Computed values

According to MACE-MPA-0 (machine-learned potential), chromium disilicide [Fm-3m, No. 225] (remark: without LO-TO splitting) has a highest phonon wavenumber at q = 0 (without LO–TO splitting) of 323 cm⁻¹. Experiment gives CrSi2 (P6222) a highest zone-centre phonon of 456 cm⁻¹ (the highest Raman-active mode, at 295 K, by Raman spectroscopy, on a single crystal).